K2Ba5Nb8O26 (C2/m)
functional: r2SCAN
E$_{f}$: -3.02 eV atom⁻¹

NbTaS$_{3}$ (P6$_{3}$22)
functional: r2SCAN
calculated density: 6.65 g cm⁻³
E$_{hull}$ (compound itself excluded from the hull): -16 meV per atom
E$_{coh}$: 5.95 eV atom⁻¹

Ga$_{2}$GeSe$_{2}$Br$_{2}$ (R-3m)
functional: r²SCAN+rVV10
bulk elastic modulus: 26 GPa

H$_{2}$SiCO (Pnma)
functional: r²SCAN+rVV10
remark: no self-trapped carrier was found
self-trapped hole (STH) binding energy: 0.00 eV

Re$_{3}$B$_{4}$ (P6$_{3}$/mmc)
functional: r2SCAN
E$_{f}$: -0.34 eV atom⁻¹

Al$_{2}$Ag$_{3}$O$_{4}$ (P-3m1)
functional: r2SCAN
area-averaged γ of the equilibrium crystal shape (ECS): 1.09 J/m^2
percentage of total facet area from the dominant form in the equilibrium morphology: 47 %
degree of flatness of the equilibrium particle shape: 1
elongation of the equilibrium crystal habit: 1.52
equilibrium morphology sphericity: 0.86
formation energy ΔE$_{f}$ for a 5 nm crystallite: -1.814 eV atom⁻¹

Ca24PtSn3O32 (Pm-3m), (211) surface
functional: r2SCAN
remark: may be polar
surface energy σ: 1.78 J/m^2

GaNiPr(210) (Pnma), spin-unpolarized
functional: r2SCAN
workfunction: 3.36 eV

In$_{3}$Rh$_{2}$ (I4/mmm)
functional: r²SCAN+rVV10
E$_{f}$: -0.35 eV atom⁻¹

Co$_{2}$PrP$_{2}$ (I4/mmm)
functional: r2SCAN
bulk elastic modulus: 112 GPa

In$_{3}$Sc$_{7}$S$_{12}$ (P-1)
functional: r²SCAN+rVV10
E$_{f}$: -1.83 eV atom⁻¹

Ta$_{2}$Ti(110) (P4$_{2}$/mnm)
functional: r2SCAN
surface energy σ: 2.37 J/m^2

sillimanite (Al2SiO5) (Pnma)
functional: HSE06
E$_{f}$: -3.06 eV atom⁻¹
measured: formation enthalpy -2590 kJ/mol (298.15 K, solution calorimetry and heat capacities)

CrB2 (P63/mmc)
functional: r2SCAN
remark: with most of the surface rearranged
area-averaged γ of the equilibrium crystal shape (ECS): 2.66 J/m^2
degree of flatness of the equilibrium particle shape: 1
elongation of the equilibrium crystal habit: 1.2
equilibrium morphology sphericity: 0.94
formation energy ΔE$_{f}$ for a 5 nm crystallite: -0.176 eV atom⁻¹

monoclinic GdBi8Ge7SbTe19 (Cm)
functional: r²SCAN+rVV10
bulk elastic modulus: 30 GPa

Mg2OTe (P4/nmm)
functional: HSE06
calculated E$_{gap}$: 2.62 eV

Sn$_{2}$K$_{2}$O$_{3}$ (I2$_{1}$3)
functional: HSE06
atomic volume: 21.3 Å3/atom
measured: Sn2K2O3 (R-3m): volume 21.28 Å³/atom (diffraction)

NiBa$_{3}$O$_{5}$ (I4/mcm)
functional: r2SCAN
A({001})/A$_{total}$ from the Wulff construction: 0.0 %

Rh$_{3}$ReW$_{2}$ (P2/m)
functional: r2SCAN
G: 171 GPa
modulus of elasticity in tension: 436 GPa

BiSrSe$_{2}$ (P4/mmm)
functional: r²SCAN+rVV10
calculated E$_{gap}$: 0.00 eV

LaSb$_{3}$O$_{14}$P$_{2}$ (R-3m)
functional: a fit to the RPA's screening (on r²SCAN's bands)
range-separation parameter of the model dielectric function: 1.36 Å⁻¹

Ba$_{2}$Ge$_{2}$BN (Ama2)
functional: r²SCAN+rVV10
elongation of the equilibrium crystal habit: 1.27
degree of flatness of the equilibrium particle shape: 4.21
percentage of total facet area from the dominant form in the equilibrium morphology: 70 %
area-averaged γ of the equilibrium crystal shape (ECS): 0.43 J/m^2
formation energy ΔE$_{f}$ for a 5 nm crystallite: -0.815 eV atom⁻¹
equilibrium morphology sphericity: 0.63

InMg$_{2}$AgS$_{4}$(110) (I-42m)
functional: r²SCAN+rVV10
surface energy σ: 0.69 J/m^2

InSc$_{2}$O (Cmcm)
functional: r²SCAN+rVV10
net magnetization: 0.00 μB/atom

Hf$_{2}$Sc$_{6}$N$_{7}$ (P4$_{3}$32)
functional: r2SCAN
net magnetization: 0.00 μB/atom

orthorhombic Cs2ZnTe2 (Ibam, #72)
functional: r²SCAN+rVV10
calculated E$_{gap}$: 2.60 eV

NbCuO$_{3}$ (R-3)
functional: r2SCAN
atomic volume: 11.4 Å3/atom
measured: NbCuO3 (C2/m): volume 13.54 Å³/atom (diffraction)

Ti3MoTe3O2F16 (P1)
functional: r²SCAN+rVV10
E$_{f}$: -2.90 eV atom⁻¹

AlTi4N4 (I4/m)
functional: r2SCAN
calculated density: 4.93 g cm⁻³
E$_{hull}$ (compound itself excluded from the hull): 213 meV per atom
E$_{coh}$: 6.17 eV atom⁻¹
density of states at the Fermi level: 0.39 per eV per atom

MgSe (P63/mmc)
functional: HSE06
calculated direct band gap: 2.90 eV
bandgap calculated with spin–orbit coupling (SOC): 2.86 eV
measured: MgSe (zinc blende, F-43m): band gap 4.05 eV (300 K); MgSe (zincblende, F-43m): band gap 4.0 eV

PdKRbTeO$_{5}$ (P2$_{1}$/m)
functional: r2SCAN
G: 33 GPa
modulus of elasticity in tension: 86 GPa

Ni$_{4}$NdB (Imma)
functional: r2SCAN
remark: 4f moments left out
net magnetization: 0.00 μB/atom
measured: Ni4NdB (phase not stated): saturation moment per atom 0.283 μB